Pd9MoTa2 [No. 123]
functional: SevenNet-l3i5 (machine-learned potential)
lowest optical phonon at the zone centre (negative if imaginary): -43.93 cm⁻¹

Hf2MnFeIr2Al2 [P-4m2]
functional: r2SCAN+rVV10
remark: doubtful
volume: 15.2 Å³/atom

ludlockite Fe4PbAs10O22, -1% biaxial strain in the (001) plane
functional: rVV10
remark: not the ground state
volume: 15.0 Å³/atom
measured: unstrained Fe4PbAs10O22 (P-1): volume 15.02 Å³/atom (diffraction)

Zn2BaSi [No. 194], on the lattice of BaLi2Si
functional: DFT (r2SCAN)
density of states within about 0.2 eV of the Fermi level: 0.341 states/eV per atom

In8IrCu3 [No. 221], at 1.5 GPa
functional: DFT (r2SCAN)
calculated band gap: 0.00 eV

Y4Ce4Ba [No. 139]
functional: DFT (r2SCAN)
bulk modulus: 30 GPa

Bi2CaO6 [No. 162], -1% biaxial strain in the (10-10) plane
functional: DFT (r2SCAN)
volume: 14.6 Å³/atom

WGaBr6 [F-43m], on the lattice of WGaCl6
functional: SOGGA
density of states within about 0.2 eV of the Fermi level: 0.571 states/eV per atom

AgInCdSiSe4 [I-4]
functional: DFT (PBEsol)
density: 5.030 g/cm³
mean distance to the nearest neighbour: 2.622 Å
lattice constant a: 6.074 Å
lattice constant c: 12.15 Å
mean distance from the In site to its 4 nearest neighbours: 2.619 Å

Nb2SN [No. 194]
functional: DFT (PBEsol)
bulk modulus: 170 GPa

PtIrRaSe6 [No. 149]
functional: DFT (r2SCAN)
energy of formation: -0.55 eV/atom

FeSbTe [No. 14], +0.75% uniaxial strain along [100]
functional: DFT (PBEsol)
hole mass (harmonic mean over directions): 0.637 m_e
energy relative to the unstrained cell: 0.677 meV/atom
uniaxial stress, positive in tension: 1.497 GPa

CdTi2I4 [No. 12]
functional: DFT (r2SCAN)
shear modulus (Hill average): 7.14 GPa
Young's modulus (Hill average): 17.71 GPa
Poisson's ratio (Hill average): 0.241
longitudinal speed of sound in a polycrystal: 2.090 km/s
transverse speed of sound in a polycrystal: 1.221 km/s
elastic Debye temperature: 122.7 K

Mn2HfP2 [No. 139]
functional: hybrid DFT (HSE06)
energy of formation: -0.19 eV/atom

Mg2GeSiO6 [No. 9]
functional: DFT (r2SCAN)
energy of formation: -2.74 eV/atom

WMo2Se2Te4 [P-6m2]
functional: rev-vdW-DF2
energy of formation: -0.32 eV/atom